Computed values

When Ga3Ir3MoTi2 (P6_3/mmc) (spin-unpolarized) is calculated with DFT-PBE, the volume is 14.9 Å³/atom.
We ran DFT (r2SCAN) on AlMn3Ni2 (P4/mmm) and found that its volume is 13.1 Å³/atom.
When Li11N4 (Pm) is calculated with DFT (r2SCAN), the volume is 8.9 Å³/atom.
When CuCr2O7 (copper(II) dichromate) (P2_1) is calculated with r2SCAN+U, the volume is 13.4 Å³/atom.
We ran DFT-PBE on CoFe4Ni4S8 (F-43m) and found that its volume is 14.1 Å³/atom.
We ran DFT (r2SCAN) on Ir6Mn6Ti (Cmmm) and found that its volume is 14.1 Å³/atom.
When ordered Cd0.5Zn0.5I2 (Pm) is calculated with r2SCAN+rVV10, the volume is 35.7 Å³/atom.
When Co7CuFe (R3) is calculated with DFT (r2SCAN), the volume is 11.2 Å³/atom.
We ran DFT-PBE on CrLa2O6 (C2/c) and found that its volume is 14.5 Å³/atom. Measurements on it find a volume of 14.26 Å³/atom (diffraction).
We ran r2SCAN+rVV10 on CsNO3Zr2 (P-1) and found that its volume is 18.6 Å³/atom.
We ran r2SCAN+rVV10 on ReF7 (rhenium(VII) fluoride) (P-1) and found that its volume is 12.6 Å³/atom.
When wurtzite boron monophosphide is calculated with DFT-PBE, the volume is 11.8 Å³/atom. As measured, BP (F-43m) has a volume of 11.77 Å³/atom (diffraction).
When Ga2La2Zn15 (R-3m) is calculated with DFT (r2SCAN), the volume is 16.4 Å³/atom.
We ran DFT (r2SCAN) on NbTcO4 (P-421m) and found that its volume is 11.3 Å³/atom.
We ran DFT (r2SCAN) on B6CeFeW (Imm2) and found that its volume is 9.8 Å³/atom.
When CoFeO3 (R3c) is calculated with DFT (r2SCAN), the volume is 9.2 Å³/atom.